Simulation summary

DFT (PBEsol) predicts that HgInGaSe4 (Aem2) has a mass density of 6.273 g/cm³, a mean distance to the closest neighbouring atom of 2.494 Å, a unit-cell parameter a of 8.071 Å, a unit-cell parameter b of 7.989 Å, a c lattice constant of 11.51 Å and an average distance from the Se site to its 3 nearest neighbors of 2.573 Å.

DFT (PBEsol) predicts that TiHfSi (P63/mmc) has a mass density of 8.696 g/cm³, a mean distance to the closest neighbouring atom of 2.656 Å, a unit-cell parameter a of 4.489 Å, a c lattice constant of 5.568 Å and an average distance from the Ti site to its 3 nearest neighbors of 2.592 Å.

DFT (PBE) predicts that Cd3Mg2S4Se (R3m) has a mass density of 3.849 g/cm³, a mean distance to the closest neighbouring atom of 2.535 Å, a unit-cell parameter a of 4.164 Å, a c lattice constant of 51.12 Å and an average distance from the Mg site to its 4 nearest neighbors of 2.515 Å.

DFT (PBE) predicts that In3GaP4 (P-43m) has a mass density of 4.476 g/cm³, a mean distance to the closest neighbouring atom of 2.477 Å, a unit-cell parameter a of 5.844 Å and an average distance from the In site to its 4 nearest neighbors of 2.569 Å.

rev-vdW-DF2 predicts that germanium diselenide (P-3m1) has a mass density of 5.562 g/cm³, a mean distance to the closest neighbouring atom of 2.590 Å, a unit-cell parameter a of 3.622 Å, a c lattice constant of 6.057 Å and an average distance from the Ge site to its 6 nearest neighbors of 2.590 Å. In experiments on GeSe2 (orthorhombic), the density is 4.345 g/cm³.

DFT (PBEsol) predicts that cubic BaSnO3 (Pm-3m) has a mass density of 7.140 g/cm³, a mean distance to the closest neighbouring atom of 2.239 Å, a unit-cell parameter a of 4.135 Å and an average distance from the Sn site to its 6 nearest neighbors of 2.068 Å. Experiment gives it a density of 7.24 g/cm³ (cubic, 298 K) and a = 4.116 Å (cubic perovskite).

PBE+D3(BJ) gives Pt2S2SeTe (Pm) a mass density of 9.453 g/cm³, a mean distance to the closest neighbouring atom of 2.462 Å, a unit-cell parameter a of 5.318 Å, a unit-cell parameter b of 3.701 Å, a c lattice constant of 11.80 Å and a conventional-cell β of 90.15 degrees.

DFT (PBE) predicts that PtZrP2 (P4/nmm) has a mass density of 8.886 g/cm³, a mean distance to the closest neighbouring atom of 2.636 Å, a unit-cell parameter a of 3.765 Å, a c lattice constant of 9.183 Å and an average distance from the Pt site to its 8 nearest neighbors of 2.610 Å.

DFT (PBE) gives NbNiCuAl (P4mm) a mass density of 7.354 g/cm³, a mean distance to the closest neighbouring atom of 2.553 Å, a unit-cell parameter a of 2.823 Å, a c lattice constant of 6.862 Å and an average distance from the Nb site to its 14 nearest neighbors of 2.874 Å.

DFT (PBEsol) predicts that HfGeSi2O8 (C2) has a mass density of 3.585 g/cm³, a mean distance to the closest neighbouring atom of 1.673 Å and a conventional-cell β of 90.93 degrees.

DFT (PBE) predicts that ScBN2 (Pna21) has a mass density of 3.746 g/cm³, a mean distance to the closest neighbouring atom of 1.697 Å, a unit-cell parameter a of 5.003 Å, a unit-cell parameter b of 6.410 Å, a c lattice constant of 4.632 Å and an average distance from the B site to its 4 nearest neighbors of 1.612 Å.

DFT (PBE) gives MnCo2Pd (P4mm) a mass density of 9.003 g/cm³, a mean distance to the closest neighbouring atom of 2.506 Å, a unit-cell parameter a of 2.755 Å, a c lattice constant of 6.787 Å and an average distance from the Pd site to its 12 nearest neighbors of 2.718 Å.

DFT (PBE) predicts that W2Co3Ag (R-3m) has a mass density of 13.40 g/cm³, a mean distance to the closest neighbouring atom of 2.542 Å, a unit-cell parameter a of 4.785 Å, a c lattice constant of 12.23 Å and an average distance from the W site to its 16 nearest neighbors of 2.879 Å.

DFT (PBEsol) predicts that Na2TaOsO6 (R-3) has a mass density of 7.363 g/cm³, a mean distance to the closest neighbouring atom of 2.045 Å, a unit-cell parameter a of 5.466 Å, a c lattice constant of 13.42 Å and an average distance from the Ta site to its 6 nearest neighbors of 1.971 Å.

DFT (PBEsol) predicts that NiS3 (Pmmm) has a mass density of 4.646 g/cm³, a mean distance to the closest neighbouring atom of 2.369 Å, a unit-cell parameter a of 3.400 Å, a unit-cell parameter b of 3.437 Å, a c lattice constant of 4.737 Å and an average distance from the Ni site to its 6 nearest neighbors of 2.401 Å.

DFT (r2SCAN) predicts that zirconium diselenide (Pca21) has a mass density of 5.903 g/cm³, a mean distance to the closest neighbouring atom of 2.656 Å, a unit-cell parameter a of 6.732 Å, a unit-cell parameter b of 6.423 Å, a c lattice constant of 6.483 Å and a shortest Zr–X distance (X any atom) of 2.606 Å. In experiments on ZrSe2 (hexagonal, P-3m1), the density is 5.48 g/cm³.

DFT (PBE) gives orthorhombic perovskite yttrium scandate a mass density of 4.825 g/cm³, a mean distance to the closest neighbouring atom of 2.132 Å, a unit-cell parameter a of 5.741 Å, a unit-cell parameter b of 7.995 Å, a c lattice constant of 5.454 Å and an average distance from the Y site to its 8 nearest neighbors of 2.500 Å. When it is measured, the density is 4.931 g/cm³ (perovskite, from unit-cell volume).

DFT (PBEsol) predicts that GeScSbS4 (I-4m2) has a mass density of 4.095 g/cm³, a mean distance to the closest neighbouring atom of 2.588 Å, a unit-cell parameter a of 5.312 Å, a c lattice constant of 10.56 Å and an average distance from the Sc site to its 6 nearest neighbors of 2.622 Å.

DFT (PBEsol) predicts that V2Si3C5 (P3m1) has a mass density of 3.789 g/cm³, a mean distance to the closest neighbouring atom of 1.898 Å, a unit-cell parameter a of 3.097 Å, a c lattice constant of 12.99 Å and an average distance from the V site to its 4 nearest neighbors of 1.951 Å.

PBE+D3(BJ) gives Be2BiBr (P3m1) a mass density of 5.604 g/cm³, a mean distance to the closest neighbouring atom of 2.427 Å, a unit-cell parameter a of 4.048 Å, a c lattice constant of 6.408 Å and an average distance from the Br site to its 4 nearest neighbors of 2.511 Å.

DFT (PBEsol) predicts that PdBi (Fm-3m) has a mass density of 11.72 g/cm³, a mean distance to the closest neighbouring atom of 2.816 Å, a unit-cell parameter a of 5.633 Å and an average distance from the Pd site to its 6 nearest neighbors of 2.816 Å. Experiment gives PdBi (sobolevskite, P63/mmc) a density of 11.88 g/cm³ (X-ray density).

DFT (PBEsol) predicts that antifluorite lithium telluride (-3% uniaxial strain along [001]) has a mass density of 3.557 g/cm³, a mean distance to the closest neighbouring atom of 2.779 Å, a shortest bond length from Li to its first coordination sphere of 2.779 Å, a maximum first-shell bond length around lithium of 2.779 Å and an average lateral strain of 0.807 %. Experimentally, unstrained Li2Te (fluorite, Fm-3m) has a density of 3.39 g/cm³ (X-ray).

DFT (r2SCAN) predicts that Tl2TiF6 (P-3m1) has a mass density of 6.570 g/cm³, a mean distance to the closest neighbouring atom of 2.107 Å, a unit-cell parameter a of 5.917 Å, a c lattice constant of 4.756 Å and an average distance from the Tl site to its 12 nearest neighbors of 3.006 Å. As measured, it has a = 5.961, c = 4.856 Å (powder X-ray diffraction).

r²SCAN+D3(BJ) gives lanthanum ditelluride (Pa-3) a mass density of 5.620 g/cm³, a mean distance to the closest neighbouring atom of 3.223 Å, a unit-cell parameter a of 7.752 Å and a shortest La–X distance (X any atom) of 3.223 Å. Experiment gives LaTe2 (Fe2As structure, P4/nmm) a density of 6.82 g/cm³.

DFT (PBEsol) predicts that Cu2SnWO6 (R-3) has a mass density of 7.997 g/cm³, a mean distance to the closest neighbouring atom of 1.960 Å, a unit-cell parameter a of 5.213 Å, a c lattice constant of 13.91 Å and an average distance from the Sn site to its 6 nearest neighbors of 2.069 Å.

DFT (PBEsol) predicts that CuPdCo4Pt2 (P2/m) has a mass density of 13.23 g/cm³, a mean distance to the closest neighbouring atom of 2.575 Å, a unit-cell parameter a of 4.495 Å, a unit-cell parameter b of 2.637 Å, a c lattice constant of 8.571 Å and a conventional-cell β of 100.4 degrees.

DFT (PBE) predicts that RuCo3 (Pm-3m) has a mass density of 10.10 g/cm³, a mean distance to the closest neighbouring atom of 2.528 Å, a unit-cell parameter a of 3.575 Å and an average distance from the Ru site to its 12 nearest neighbors of 2.528 Å.

DFT (PBEsol) gives B2PSb (P3m1) a mass density of 4.944 g/cm³, a mean distance to the closest neighbouring atom of 2.035 Å, a unit-cell parameter a of 3.437 Å, a c lattice constant of 5.725 Å and an average distance from the B site to its 4 nearest neighbors of 2.122 Å.

rev-vdW-DF2 gives TiMoS4 (P-6m2) a mass density of 4.102 g/cm³, a mean distance to the closest neighbouring atom of 2.419 Å, a unit-cell parameter a of 3.238 Å, a c lattice constant of 12.13 Å and an average distance from the S site to its 3 nearest neighbors of 2.419 Å.

DFT (PBE) gives BaCuNiSb2 (I-4m2) a mass density of 7.009 g/cm³, a mean distance to the closest neighbouring atom of 2.812 Å, a unit-cell parameter a of 4.601 Å, a c lattice constant of 11.26 Å and an average distance from the Sb site to its 4 nearest neighbors of 2.610 Å.

rev-vdW-DF2 gives PtPdSe4 (P2/m) a mass density of 8.448 g/cm³, a mean distance to the closest neighbouring atom of 2.531 Å, a unit-cell parameter a of 4.888 Å, a unit-cell parameter b of 3.783 Å, a c lattice constant of 6.563 Å and a conventional-cell β of 90.24 degrees.

DFT (PBEsol) predicts that PbRuO3Se (Amm2) has a mass density of 7.723 g/cm³, a mean distance to the closest neighbouring atom of 2.075 Å, a unit-cell parameter a of 3.371 Å, a unit-cell parameter b of 6.488 Å, a c lattice constant of 8.557 Å and an average distance from the Se site to its 2 nearest neighbors of 2.468 Å.